{"formula": "Ag2MgSrSi2", "sg": "#12", "xc": "HISS", "N(E) within ~0.4 eV of E_F [states/eV per atom]": 0.323}
{"formula": "YNi", "sg": "P21/m", "xc": "LAK", "N(E) within ~0.4 eV of E_F [states/eV per atom]": 0.716}
{"formula": "Ca8SnGeP2", "sg": "I4/mmm", "case": "at 2 GPa", "xc": "DFT-LDA", "N(E) within ~0.4 eV of E_F [states/eV per atom]": 0.383}
{"formula": "Cu4O3", "sg": "#141", "observed": "ordered moment = 0.46 μB (for Cu, on Cu²⁺, the only magnetic site, by neutron diffraction, on a natural single crystal)", "xc": "DFT-LDA", "N(E) within ~0.4 eV of E_F [states/eV per atom]": 0.484, "spin polarization near E_F [%]": 1.93, "maximum local spin moment [Bohr magnetons]": 0.160}